PBE+D3(BJ) run on Ta2WS6 [#8], (001) in-plane biaxial strain of +2.25% finished: lattice constant a = 5.768 Å, lattice constant b = 9.991 Å, lattice constant c = 6.189 Å, density = 7.231 g/cm³, mean distance to the nearest neighbour = 2.443 Å, shortest distance from W to its first shell of neighbours = 2.432 Å
GGA-PBEsol run on layered LiCoO2 [#166] finished: lattice constant a = 2.815 Å, lattice constant c = 13.80 Å, density = 5.149 g/cm³, mean distance to the nearest neighbour = 1.951 Å; vs experimental value: a = 2.816, c = 14.08 Å (HT-LCO, layered), density 5.05 g/cm³ (layered rhombohedral)
GGA-PBEsol run on ordered YIn0.5Ga1.5N3 [#157] finished: lattice constant a = 5.945 Å, lattice constant c = 5.548 Å, density = 5.728 g/cm³, mean distance to the nearest neighbour = 2.008 Å, shortest distance from Ga to its first shell of neighbours = 1.915 Å, longest distance from Ga to its first shell of neighbours = 2.060 Å
GGA-PBE run on Ta3WC4 [#12], (001) in-plane biaxial strain of +1.5% finished: lattice constant a = 10.58 Å, lattice constant b = 3.191 Å, lattice constant c = 5.413 Å, density = 14.29 g/cm³, mean distance to the nearest neighbour = 2.214 Å, shortest distance from C to its first shell of neighbours = 2.208 Å
GGA-PBE run on paraelectric LiNbO3 [#167] finished: lattice constant a = 5.221 Å, lattice constant c = 13.79 Å, density = 4.524 g/cm³, mean distance to the nearest neighbour = 1.987 Å; vs experimental value: a = 5.138, c = 13.499 Å (diffraction); LiNbO3 (R3c): density 4.6 g/cm³
GGA-PBE run on ordered CdS0.75Se0.25 [#156], at 8 GPa finished: lattice constant a = 4.071 Å, lattice constant c = 13.31 Å, density = 5.429 g/cm³, mean distance to the nearest neighbour = 2.482 Å, shortest distance from S to its first shell of neighbours = 2.464 Å, longest distance from S to its first shell of neighbours = 2.476 Å
GGA-PBE run on Cd3Be3SSe5 [P3m1], -4.5% biaxial strain in the (0001) plane finished: lattice constant a = 3.771 Å, lattice constant c = 20.55 Å, density = 5.191 g/cm³, mean distance to the nearest neighbour = 2.322 Å, shortest distance from Se to its first shell of neighbours = 2.202 Å, longest distance from Se to its first shell of neighbours = 2.624 Å
GGA-PBEsol run on Si3GeSn2 [Imm2], -1.5% uniaxial strain along [010] finished: lattice constant a = 4.087 Å, lattice constant b = 4.077 Å, lattice constant c = 17.72 Å, density = 4.435 g/cm³, mean distance to the nearest neighbour = 2.467 Å, shortest distance from Si to its first shell of neighbours = 2.403 Å
GGA-PBE run on ordered Mg0.25Cd0.25Zn0.5Se [#6], (001) in-plane biaxial strain of +1.6% finished: lattice constant a = 6.988 Å, lattice constant b = 4.243 Å, lattice constant c = 7.118 Å, density = 4.590 g/cm³, mean distance to the nearest neighbour = 2.536 Å, shortest distance from Zn to its first shell of neighbours = 2.499 Å
GGA-PBEsol run on BaPb2Zr3O9 [#38] finished: lattice constant a = 12.45 Å, lattice constant b = 5.881 Å, lattice constant c = 5.968 Å, density = 7.370 g/cm³, mean distance to the nearest neighbour = 2.141 Å, shortest distance from Pb to its first shell of neighbours = 2.354 Å
GGA-PBEsol run on CdAg [Pm-3m] finished: lattice constant a = 3.307 Å, density = 10.12 g/cm³, mean distance to the nearest neighbour = 2.864 Å; vs experimental value: a = 3.33 Å (β', CsCl type, 298 K)
PBE+D3(BJ) run on ordered Hf0.2Ti0.8Se2 [#164], +1.5% uniaxial strain parallel to [1-100] finished: lattice constant a = 3.571 Å, lattice constant c = 29.33 Å, density = 6.000 g/cm³, mean distance to the nearest neighbour = 2.568 Å, shortest distance from Se to its first shell of neighbours = 2.550 Å, longest distance from Se to its first shell of neighbours = 2.643 Å
GGA-PBE run on Ru2SnSeS2 [Pc], +1% biaxial strain in the (010) plane finished: lattice constant a = 6.285 Å, lattice constant b = 6.063 Å, lattice constant c = 6.268 Å, density = 6.968 g/cm³, mean distance to the nearest neighbour = 2.389 Å, shortest distance from Ru to its first shell of neighbours = 2.272 Å
GGA-PBE run on In6Se7 [#11], -2% uniaxial strain parallel to [100] finished: lattice constant a = 9.427 Å, lattice constant b = 4.161 Å, lattice constant c = 18.23 Å, density = 5.868 g/cm³, mean distance to the nearest neighbour = 2.752 Å, shortest distance from In to its first shell of neighbours = 2.674 Å; vs experimental value: In6Se7 (P21/m): a = 9.433 Å (on the paper's own axes)
GGA-PBEsol run on ordered PdNiSi0.5Ge1.5 [#6], (001) in-plane biaxial strain of -2% finished: lattice constant a = 5.367 Å, lattice constant b = 3.389 Å, lattice constant c = 6.125 Å, density = 8.588 g/cm³, mean distance to the nearest neighbour = 2.362 Å, shortest distance from Pd to its first shell of neighbours = 2.364 Å
PBE+U run on Sr3FeCoO6 [#167] finished: lattice constant a = 9.637 Å, lattice constant c = 10.72 Å
r²SCAN run on Zr3Si3N8 [#5], at 12 GPa finished: lattice constant a = 9.089 Å, lattice constant b = 7.266 Å, lattice constant c = 6.619 Å, density = 4.990 g/cm³, mean distance to the nearest neighbour = 1.780 Å, shortest distance from N to its first shell of neighbours = 1.689 Å
GGA-PBE run on AgCu2Al [R-3m], at 4 GPa finished: lattice constant a = 4.253 Å, lattice constant c = 20.91 Å, density = 7.966 g/cm³, mean distance to the nearest neighbour = 2.530 Å, shortest distance from Al to its first shell of neighbours = 2.574 Å, longest distance from Al to its first shell of neighbours = 2.903 Å
GGA-PBE run on HfN [#194], initial space group P63/mmc finished: lattice constant a = 3.156 Å, lattice constant c = 5.446 Å, density = 13.61 g/cm³, mean distance to the nearest neighbour = 2.274 Å, shortest distance from Hf to another atom = 2.274 Å; vs experimental value: HfN (Fm-3m): density 13840 kg/m³
GGA-PBEsol run on WC3O8 [C2] finished: lattice constant a = 5.543 Å, lattice constant b = 6.024 Å, lattice constant c = 6.669 Å, density = 5.189 g/cm³, mean distance to the nearest neighbour = 1.436 Å, β of the conventional cell = 90.89 °
r²SCAN run on Ba2HfPbO6 [#123] finished: lattice constant a = 4.232 Å, lattice constant c = 8.445 Å, density = 8.304 g/cm³, mean distance to the nearest neighbour = 2.271 Å, shortest distance from O to its first shell of neighbours = 2.057 Å, longest distance from O to its first shell of neighbours = 2.165 Å
r²SCAN run on ordered Rb0.5K0.5CaF3 [#225] finished: lattice constant a = 8.887 Å, density = 3.016 g/cm³, mean distance to the nearest neighbour = 2.406 Å
PBE+D3(BJ) run on ordered GeS1.75Se0.25 [#156], (0001) in-plane biaxial strain of +3% finished: lattice constant a = 3.537 Å, lattice constant c = 22.50 Å, density = 4.046 g/cm³, mean distance to the nearest neighbour = 2.464 Å, shortest distance from S to its first shell of neighbours = 2.455 Å, longest distance from S to its first shell of neighbours = 2.460 Å
GGA-PBE run on norsethite BaMgC2O6 [#166], (10-10) in-plane biaxial strain of +1.5% finished: lattice constant a = 5.066 Å, lattice constant c = 17.12 Å, density = 3.645 g/cm³, mean distance to the nearest neighbour = 1.542 Å, shortest distance from Ba to its first shell of neighbours = 2.975 Å, longest distance from Ba to its first shell of neighbours = 3.358 Å; vs experimental value: unstrained BaMgC2O6 (R-3m): a = 5.022, c = 16.752 Å (X-ray diffraction); unstrained BaMgC2O6 (norsethite): density 3.838 g/cm³ (298 K, X-ray cell volume)